MgAgAs-type TiPtGe was studied in HSE06, where its volume per atom equals 17.4 Å³ per atom.
Within PBEsol, the barium iridium rhodium oxide BaIrRhO6 [P-31m, trigonal] is found to have a volume per atom of 14.7 Å³ per atom.
Within MACE-MPA-0 (machine-learned potential), H8NC3Cl [P21/c, monoclinic] (-1.2% uniaxial strain along [010]) is found to have a volume per atom of 10.4 Å³ per atom. Experimentally, unstrained H8NC3Cl (P21/c) has a volume of 9.43 Å³/atom (293 K, diffraction).
the copper molybdenum fluoride CuMoF6 [P63/mmc, hexagonal] was studied in r2SCAN, where its volume per atom equals 14.2 Å³ per atom.
WMo5N3 [P3m1] (+3% biaxial strain in the (0001) plane) was studied in HSE06, where its volume per atom equals 12.1 Å³ per atom.
cubic SrCl2 was studied in PET-OMAD-S+D3(BJ) (machine-learned potential), where its volume per atom equals 26.5 Å³ per atom. When it is measured, the volume is 28.30 Å³/atom (diffraction).
Within PBEsol, intermetallic Ti5Pb3 [Cmmm, orthorhombic] is found to have a volume per atom of 19.0 Å³ per atom.
the samarium cesium selenide SmCsSe2 [R-3m, rhombohedral] was studied in PBEsol, where its volume per atom equals 33.0 Å³ per atom.
Within MACE-MPA-0 (machine-learned potential), YLuTa2O8 [I-4] is found to have a volume per atom of 12.5 Å³ per atom.
Within r2SCAN, Mo4Rh8Co3Ni [Cm] (+2% biaxial strain in the (010) plane) (remark: doubtful) is found to have a volume per atom of 13.7 Å³ per atom.
intermetallic TaNiGa [F-43m, cubic] was studied in PBEsol, where its volume per atom equals 15.2 Å³ per atom.
Within r2SCAN, ordered CoAl0.75Ga0.25 [P4/mmm, tetragonal] (at 10 GPa) is found to have a volume per atom of 10.8 Å³ per atom.
intermetallic BaNi2Ga5 [Immm, orthorhombic] was studied in SevenNet-l3i5 (machine-learned potential), where its volume per atom equals 18.7 Å³ per atom.
intermetallic Ni2AgSn [Ama2, orthorhombic] (at 4 GPa) was studied in r2SCAN, where its volume per atom equals 14.2 Å³ per atom.
Within r2SCAN, BaGeSi [P213, cubic] is found to have a volume per atom of 26.6 Å³ per atom.
Within r2SCAN, NbMoWPt2Si6 [P1, triclinic] (P1 order with 100% unlike pairs) is found to have a volume per atom of 14.5 Å³ per atom.